Calculated properties

MgPaSbO6 [No. 163]; hybrid DFT (HSE06); calculated E_gap: 4.60 eV
Rb3AcPu2S6 [No. 12]; hybrid DFT (HSE06); calculated E_gap: 2.26 eV
La2YSbO7 [No. 74]; hybrid DFT (HSE06); calculated E_gap: 4.53 eV
BaUI6 [Cc]; hybrid DFT (HSE06); calculated E_gap: 2.46 eV
MnIn2Se2S2 [No. 160]; hybrid DFT (HSE06); calculated E_gap: 0.52 eV
C6H3ClN2O4 [No. 19]; r²SCAN+rVV10; calculated E_gap: 2.37 eV
CeCl2F2 [No. 65]; hybrid DFT (HSE06); calculated E_gap: 2.13 eV
Na3Ce2ScSe6 [No. 12]; hybrid DFT (HSE06); calculated E_gap: 2.70 eV
Y2O3 [No. 11]; hybrid DFT (HSE06); calculated E_gap: 5.22 eV; vs expt.: Y2O3 (cubic, Ia-3): band gap 5.6 eV
FeAsSe [No. 31]; hybrid DFT (HSE06); calculated E_gap: 0.00 eV; vs expt.: FeAsSe (P21/c): band gap 0.6 eV (Arrhenius slope of resistivity)
CaGa2Al2 [No. 139]; DFT (r2SCAN); calculated E_gap: 0.00 eV
RaCe2MnS5 [I4/mcm]; hybrid DFT (HSE06); calculated E_gap: 2.19 eV
PtAsS [No. 29]; hybrid DFT (HSE06); calculated E_gap: 0.00 eV
Li2DyErS4 [No. 10]; hybrid DFT (HSE06) (remark: 4f levels left out); calculated E_gap: 2.87 eV
Fr2MoOF5 [No. 107]; hybrid DFT (HSE06); calculated E_gap: 3.31 eV
C9H9Cl2NO [No. 2]; r²SCAN+rVV10; calculated E_gap: 3.33 eV
Cs2TiP4O13 [No. 2]; hybrid DFT (HSE06); calculated E_gap: 4.55 eV
ScInSe2 [No. 160]; hybrid DFT (HSE06); calculated E_gap: 0.40 eV
Zn2SiS4 [No. 121]; hybrid DFT (HSE06); calculated E_gap: 4.11 eV
B-Nb2O5 [No. 15]; GW (G0W0@r²SCAN); calculated E_gap: 4.17 eV; vs expt.: Nb2O5 (U3O8 type): band gap 3.3 eV
KGa(SO4)2 [No. 12]; DFT (r2SCAN); calculated E_gap: 5.52 eV
C13H14O3 [P-1]; hybrid DFT (HSE06); calculated E_gap: 4.13 eV
KLiCeS3 [No. 11]; hybrid DFT (HSE06); calculated E_gap: 2.24 eV
LaIrSnH2 [No. 194]; hybrid DFT (HSE06); calculated E_gap: 0.00 eV
Mg2Ga2Te5 [No. 164]; hybrid DFT (HSE06); calculated E_gap: 0.76 eV
LiBaMnH6 [P-6m2]; hybrid DFT (HSE06); calculated E_gap: 0.00 eV
V3Zn3C [No. 227]; DFT (r2SCAN); calculated E_gap: 0.00 eV
C6H15ClN2S [P-1]; hybrid DFT (HSE06); calculated E_gap: 4.46 eV
C30H18N4 [No. 2]; hybrid DFT (HSE06); calculated E_gap: 1.15 eV
Ge2ON2 [No. 36]; hybrid DFT (HSE06); calculated E_gap: 4.12 eV
RhGeO4 [I41md]; hybrid DFT (HSE06); calculated E_gap: 0.45 eV
Cs2Rb3KCl6 [No. 12]; r²SCAN+rVV10; calculated E_gap: 5.49 eV